Computed values

According to DFT (PBE), the cesium aluminum sulfide CsAl3S5 (P21) has a V/N of 26 Å3/atom.
At the r2SCAN+U level, the sodium manganese chromium oxide NaMnCrO4 (Pnma) shows a V/N of 10 Å3/atom.
At the DFT (r2SCAN) level, the hafnium palladium phosphide HfPdP (Pnma) shows a V/N of 16 Å3/atom.
According to DFT (r2SCAN), intermetallic CuAuCdZn (P4/nmm) has a V/N of 16 Å3/atom.
According to hybrid DFT (HSE06), Cs2GeF6 (caesium hexafluorogermanate) (Fm-3m) has a V/N of 21 Å3/atom. When it is measured, the volume is 20.18 Å³/atom (diffraction).
According to DFT (r2SCAN), KHfS2 (R-3m) (no spin) has a V/N of 22 Å3/atom.
At the r2SCAN+rVV10 level, InCuGeSe4 (I-4) shows a V/N of 24 Å3/atom.
According to HSEsol, the sodium indium telluride NaInTe2 (I-4m2) has a V/N of 33 Å3/atom. Measurements on NaInTe2 (I4/mcm) find a volume of 31.53 Å³/atom (diffraction).
According to r2SCAN+rVV10, ordered AlSn0.5Si0.5Se3 (P1) has a V/N of 27 Å3/atom.
At the DFT (PBE) level, the cesium tantalum telluride Cs3TaTe4 (R3c) shows a V/N of 50 Å3/atom.
At the DFT (r2SCAN) level, Re2SiP2 (P-4c2) (spin-unpolarized) shows a V/N of 14 Å3/atom.
According to DFT (r2SCAN), Cs2SbF5 (I4mm) has a V/N of 24 Å3/atom.